- BaSrMg2Ge2 (P4mm): DFT-HSE06 average volume per atom 27.7 Å³/atom
- HfNi4Au (F-43m): DFT-HSE06 average volume per atom 12.8 Å³/atom
- La3InO (P4/mmm): DFT-HSE06 average volume per atom 26.2 Å³/atom
- niobium(II) sulfide (NbS) (I41md): PET-MAD-S 1.6 (machine-learned potential) average volume per atom 15.7 Å³/atom; vs measured: NbS (P-6m2): volume 15.55 Å³/atom (diffraction)
- HfPtS4 (P-3m1), -2% (0001) biaxial strain: SevenNet-0+D3(BJ) (machine-learned potential) average volume per atom 18.8 Å³/atom
- ordered In0.5Ga0.5P (R3m): GFN1-xTB (tight binding) average volume per atom 24.1 Å³/atom
- ordered HfPtZn0.5Hg0.5 (P-1): TM average volume per atom 17.6 Å³/atom
- ordered In0.4Ga0.4Al0.2As (I-4m2): DFT-r2SCAN average volume per atom 24.9 Å³/atom
- VCu (Cmmm): DFT (LDA) average volume per atom 11.8 Å³/atom
- HfMoS3Te (P3m1), at 3 GPa: r2SCAN+D3(BJ) average volume per atom 20.0 Å³/atom
- Ta3ZrW2 (P4/mmm): DFT-r2SCAN average volume per atom 18.0 Å³/atom
- Rb2CdF2Cl2 (I4/mmm), at 1.5 GPa: DFT-r2SCAN average volume per atom 22.7 Å³/atom
- TaVMoRu (P4mm), +0.5% (100) biaxial strain: DFT-HSE06 average volume per atom 15.0 Å³/atom
- ordered Sn0.5Ge0.4Si0.1 (Imm2): r2SCAN+SOC average volume per atom 28.4 Å³/atom
- cobalt digermanide (CoGe2) (Cmce), -1.5% (001) biaxial strain: DFT-HSE06 average volume per atom 13.6 Å³/atom
- Sr4SnTe5 (I4/mmm), -1.5% strain applied along the [001] axis: SG4 average volume per atom 34.7 Å³/atom
- WPt2Cu (Pmmm): EAM (force field) average volume per atom 14.8 Å³/atom
- H6S2IBr (R3m): rev-vdW-DF2 average volume per atom 16.8 Å³/atom
- GaAl3Sb4 (P-4m2): AM05 average volume per atom 29.3 Å³/atom
- Ba2CuZn (R3m), at 4.5 GPa: MS-PBEl average volume per atom 28.6 Å³/atom
- MnTe (Cmc21): PBEsol+U average volume per atom 32.1 Å³/atom; vs measured: MnTe (P63/mmc): volume 25.70 Å³/atom (300 K, diffraction)
- CuSnBi (P63mc), at 1 GPa: DFT-r2SCAN average volume per atom 24.3 Å³/atom
- TaMoCoPt (P-1): DFT-PBEsol average volume per atom 14.3 Å³/atom
- CuNiGaAl (P4mm): DFT (LDA) average volume per atom 12.0 Å³/atom